DFT results

compound & symmetry & case & theory & remark & result & measured \\
\hline
zinc-blende ZnS & F-43m & (001)-plane biaxial strain: +1.6% & PBEsol on HSE06 bands with spin–orbit coupling & - & spherically averaged electron mobility μn (300 K) 446.4 cm²/(V s); 300 K electron mobility averaged within the strain plane 447.2 cm²/(V s); mobility of electrons along the normal to the strained plane at T = 300 K 444.8 cm²/(V s); hole mobility at 300 K averaged over x, y and z 62.42 cm²/(V s); mean μp within the strained plane at T = 300 K 54.53 cm²/(V s); mobility of holes along the normal to the strained plane at T = 300 K 78.19 cm²/(V s) & unstrained ZnS (F-43m): electron mobility = 110 cm²/(V s) (295 K); unstrained ZnS (β, zincblende, F-43m): hole mobility = 10 cm²/(V s) \\
3C-SiC & - & at 15 GPa & PBEsol on HSE06 bands with spin–orbit coupling & - & spherically averaged electron mobility μn (300 K) 2223 cm²/(V s); hole mobility at 300 K averaged over x, y and z 150.3 cm²/(V s) & SiC (3C, F-43m): hole mobility = 0.005 m²/(V s) (300 K, undoped); SiC (3C, F-43m) at ambient pressure: electron mobility = 1000 cm²/(V s) (low field) \\
wurtzite BP & - & - & PBEsol on HSE06 bands with spin–orbit coupling & doubtful & spherically averaged electron mobility μn (300 K) 3398 cm²/(V s); mobility of electrons within the basal plane at T = 300 K 2711 cm²/(V s); electron mobility along the c axis at 300 K 4772 cm²/(V s); 300 K electron mobility averaged within the strain plane 3741 cm²/(V s); mobility of electrons along the normal to the strained plane at T = 300 K 2711 cm²/(V s); hole mobility at 300 K averaged over x, y and z 1937 cm²/(V s) & BP (F-43m): electron mobility = 40 cm²/(V s) (300 K); BP (sphalerite, F-43m): hole mobility = 70 cm²/(V s) (300 K, low-temperature form); BP (zincblende, F-43m): electron mobility = 120 cm²/(V s) (300 K, drift mobility) \\
AlAs & - & +1.5% [111] uniaxial strain & PBEsol on HSE06 bands with spin–orbit coupling & - & spherically averaged electron mobility μn (300 K) 427.3 cm²/(V s); electron mobility μe in the loading direction at T = 300 K 480.1 cm²/(V s); mean electron mobility transverse to the applied stress at 300 K 400.9 cm²/(V s); hole mobility at 300 K averaged over x, y and z 270.9 cm²/(V s); hole mobility parallel to the applied stress at 300 K 97.22 cm²/(V s); 300 K mobility of holes averaged over directions perpendicular to the stress 357.7 cm²/(V s) & unstrained AlAs (F-43m): hole mobility = 200 cm²/(V s) (291 K); unstrained AlAs (zincblende, F-43m): electron mobility = 280 cm²/(V s) (300 K) \\